cubic MoPa$_{2}$U [#225]
functional: PBE
net magnetization: 0.71 Bohr magnetons per atom

tetragonal CdI$_{6}$Tl$_{4}$ [#128]
functional: r2SCAN+rVV10
heat of formation: -0.74 eV atom⁻¹

Sc5Co2In4 [Pbam]
functional: r2SCAN
heat of formation: -0.49 eV atom⁻¹

GaBP2O8 [I-4]
functional: r2SCAN
net magnetization: 0.00 Bohr magnetons per atom

hexagonal lithium niobite (LiNbO$_{2}$) [#194]
functional: r2SCAN
heat of formation: -2.55 eV atom⁻¹

tetragonal Br$_{2}$OTl$_{4}$ [#139]
functional: r2SCAN+rVV10
theoretical E$_{g}$: 0.38 eV

cubic CrF$_{6}$Gd [#225]
functional: PBE
cell volume per atom: 17.9 Å3/atom

orthorhombic BaCs$_{2}$O$_{4}$ [#70]
functional: PET-MAD, harmonic (on a structure that the potential relaxed and DFT didn't)
lowest Γ-point optical phonon frequency from a machine-learned potential (negative if imaginary): -18 1/cm
highest zone-centre mode wavenumber from an ML force field neglecting LO/TO splitting: 846 1/cm
lowest vibrational wavenumber among modes that double the unit cell (machine-learned force field, negative when imaginary): -11 1/cm
most negative phonon frequency (MLIP, 0 if no imaginary modes): -18 1/cm
maximum phonon frequency (machine-learning potential): 850 1/cm

orthorhombic lithium metatitanate (Li$_{2}$TiO$_{3}$) [#71]
functional: r2SCAN
optical dielectric constant calculated with r2SCAN: 4.93

SrLa2Si2O8 [R-3m]
functional: r2SCAN
cell volume per atom: 12.8 Å3/atom

orthorhombic Br$_{3}$La$_{2}$N [#72]
functional: PBE
cell volume per atom: 28.1 Å3/atom

tetragonal MnO$_{4}$Ti [#113]
functional: r2SCAN+U
theoretical minimum vertical gap between the valence and conduction bands: 0.97 eV

MnNbO4 [I41md]
functional: r2SCAN
maximum spin polarization of the current over all directions: 0.0 %
maximal altermagnetic spin-splitting energy: 0.00 eV
avg. altermagnetic splitting ΔE$_{avg}$: 0.000 eV
energy of the lowest non-altermagnetic order relative to the lowest altermagnetic order: -43.6 meV per magnetic atom

monoclinic HfLuO$_{6}$Ta [#15]
functional: PBE
cell volume per atom: 12.6 Å3/atom

rhombohedral AsKNiO$_{4}$ [#148]
functional: r2SCAN+U
density: 3.81 g cm⁻³

cubic F$_{6}$FeNi [#225]
functional: r2SCAN+U
cell volume per atom: 13.6 Å3/atom

triclinic Li$_{4}$Mo$_{5}$O$_{10}$ [#2]
functional: r2SCAN
density: 5.95 g cm⁻³
E$_{hull}$ (compound itself excluded from the hull): 49 meV atom⁻¹
cohesive energy per atom: 5.37 eV atom⁻¹

Be3H4Cl2 [P1]
functional: HSE06
theoretical E$_{g}$: 6.07 eV

scheelite-type BaMoO4 [I41/a]
functional: r2SCAN
cell volume per atom: 16.8 Å3/atom
observed: volume 16.67 Å³/atom (298 K, diffraction)

orthorhombic Ge$_{4}$Pd$_{4}$Tm$_{3}$ [#71]
functional: r2SCAN
remark: 4f moments left out
net magnetization: 0.00 Bohr magnetons per atom

cubic Cl$_{6}$CrCs$_{2}$K [#225]
functional: r2SCAN+U
theoretical minimum vertical gap between the valence and conduction bands: 3.05 eV

orthorhombic Br$_{2}$Cl$_{2}$Nb [#71]
functional: r2SCAN+rVV10
density: 4.03 g cm⁻³
E$_{hull}$ (compound itself excluded from the hull): -9 meV atom⁻¹
cohesive energy per atom: 3.82 eV atom⁻¹

Mn2SeS [P-6m2]
functional: r2SCAN+rVV10
heat of formation: -1.01 eV atom⁻¹

tetragonal BaN$_{4}$P$_{2}$ [#119]
functional: r2SCAN
density: 4.02 g cm⁻³
E$_{hull}$ (compound itself excluded from the hull): 154 meV atom⁻¹
cohesive energy per atom: 4.88 eV atom⁻¹